Computed values

According to HSE, Al5PSb4 (I-4) has a calculated largest eigenvalue gap in the neighborhood of the Fermi level of 1.830 eV and a calculated E_LUMO − E_HOMO of 1.830 eV.
According to r²SCAN, monazite-type calcium selenate (P21/c, No. 14) has a calculated largest eigenvalue gap in the neighborhood of the Fermi level of 4.542 eV and a calculated E_LUMO − E_HOMO of 4.542 eV.
According to HSE, a neutral vacant O site (next to 2 Hf and 1 Ti) in TiHf2NbO8 (Cmmm, No. 65) (24-atom simulation cell) has a calculated largest eigenvalue gap in the neighborhood of the Fermi level of 2.190 eV, a calculated E_LUMO − E_HOMO of 0.969 eV, a total spin moment ms of the cell of 2 μB and a largest atomic spin magnetic moment of 0.787 μB.
According to RS-DDH, K2MgH4Cr2O10 (P-1, No. 2) has a calculated largest eigenvalue gap in the neighborhood of the Fermi level of 6.143 eV and a calculated E_LUMO − E_HOMO of 6.143 eV.
According to HSE, Zn4HfSnO8 (P2/m, No. 10) has a calculated largest eigenvalue gap in the neighborhood of the Fermi level of 3.433 eV and a calculated E_LUMO − E_HOMO of 3.433 eV.
At the HSE level, LuBiO3 (Cc) shows a calculated largest eigenvalue gap in the neighborhood of the Fermi level of 4.034 eV and a calculated E_LUMO − E_HOMO of 4.034 eV.
At the DFT-LDA level, Mg2NbIr (F-43m, No. 216) shows a calculated largest eigenvalue gap in the neighborhood of the Fermi level of 0.377 eV and a calculated E_LUMO − E_HOMO of 0.377 eV.
At the vdW-DF-C09 level, Mo2Se3Te (P-6m2, No. 187) shows a calculated largest eigenvalue gap in the neighborhood of the Fermi level of 0.482 eV and a calculated E_LUMO − E_HOMO of 0.482 eV. In the lab, Mo2Se3Te (alloy, P63/mmc) shows an optical gap of 1.42 eV (1 layer, photoluminescence peak).
According to SCAN+rVV10, a Ba substitutional on Rb in RbTe (Pbam, No. 55) (substitution level 1/16) (remark: doubtful: the cells may be in different spin or electronic states, so their differences needn't come from the stated change) has a calculated largest eigenvalue gap in the neighborhood of the Fermi level of 0.819 eV.
At the HSE level, a La substitutional on Y in BaYF5 (C2/c, No. 15) (substitution level 1/4) shows a calculated largest eigenvalue gap in the neighborhood of the Fermi level of 9.611 eV and a calculated E_LUMO − E_HOMO of 9.611 eV.
At the HSE level, a neutral As vacancy (site 2 of 2) in Rb2As3 (Fmmm) (30-atom cell) (remark: doubtful) shows a calculated largest eigenvalue gap in the neighborhood of the Fermi level of 0.356 eV.
According to HSE, Ga substituting for Zn in ZnInPS (R3m) (1 in 7) has a calculated largest eigenvalue gap in the neighborhood of the Fermi level of 0.682 eV, a calculated E_LUMO − E_HOMO of 0.203 eV, a total spin moment ms of the cell of 1 μB and a largest atomic spin magnetic moment of 0.285 μB.
According to GGA-PBEsol, a Sn substitutional on Nb (site 2 of 2) in Nb2MoO8 (P1, No. 1) (substitution level 1/6) has a calculated largest eigenvalue gap in the neighborhood of the Fermi level of 1.904 eV and a calculated E_LUMO − E_HOMO of 0.000 eV.
At the r²SCAN level, a Br substitutional on Te in Mg3HgTe4 (P-43m, No. 215) (substitution level 1/16) shows a calculated largest eigenvalue gap in the neighborhood of the Fermi level of 1.498 eV and a calculated E_LUMO − E_HOMO of 0.000 eV.
According to r²SCAN, a Pd substitutional on Ca in brownmillerite C2A (doped with 12.5% palladium) (remark: doubtful) has a calculated largest eigenvalue gap in the neighborhood of the Fermi level of 1.937 eV.
According to HSE, In4TeS3 (Pm, No. 6) has a calculated largest eigenvalue gap in the neighborhood of the Fermi level of 1.716 eV and a calculated E_LUMO − E_HOMO of 1.716 eV.
At the DD-PBE0 level, Cr substituting for Zn in Zn2SiO4 (I-42d) (1 in 12) shows a calculated largest eigenvalue gap in the neighborhood of the Fermi level of 3.798 eV, a calculated E_LUMO − E_HOMO of 3.798 eV, a total spin moment ms of the cell of 4 μB and a largest atomic spin magnetic moment of 3.301 μB. Experiment gives undoped Zn2SiO4 (willemite, R-3) a band gap of 5.4 eV.
According to HISS, In3GaSb4 (P-4m2) has a calculated largest eigenvalue gap in the neighborhood of the Fermi level of 0.699 eV and a calculated E_LUMO − E_HOMO of 0.699 eV.
According to HSE, LuScO2 (R-3m, No. 166) has a calculated largest eigenvalue gap in the neighborhood of the Fermi level of 0.632 eV.
According to PBEsol+U, a Rh substitutional on Co in a sheet of CoAlCl6 (substitution level 1/4) has a calculated largest eigenvalue gap in the neighborhood of the Fermi level of 1.537 eV and a calculated E_LUMO − E_HOMO of 1.537 eV.
At the HSE06+D3(BJ) level, a neutral Hf vacancy (site 1 of 2) in Hf4TiS10 (P-3m1) (45-atom cell) shows a calculated largest eigenvalue gap in the neighborhood of the Fermi level of 1.228 eV and a calculated E_LUMO − E_HOMO of 1.228 eV.
According to HSE, Ga2Te5 (digallium pentatelluride) (I4/m, No. 87) has a calculated largest eigenvalue gap in the neighborhood of the Fermi level of 1.629 eV and a calculated E_LUMO − E_HOMO of 1.629 eV. Experiment gives Ga2Te5 (I4/m) a smallest direct gap of 1.36 eV (film, optical absorption corrected for scattering).
At the PBEsol+SOC level, scheelite-type barium molybdate(VI) (I41/a, No. 88) shows a calculated largest eigenvalue gap in the neighborhood of the Fermi level of 4.028 eV and a calculated E_LUMO − E_HOMO of 4.028 eV. In experiments on it, the optical gap is 4.3 eV (scheelite, powder, solid-state synthesis at 900 C, crystallite size 154 nm, UV-Vis absorption).
At the DFT-LDA level, a Te substitutional on Se (next to 2 Al and 1 As) in AlAsSe3 (C2/m, No. 12) (substitution level 1/18) shows a calculated largest eigenvalue gap in the neighborhood of the Fermi level of 0.391 eV and a calculated E_LUMO − E_HOMO of 0.391 eV.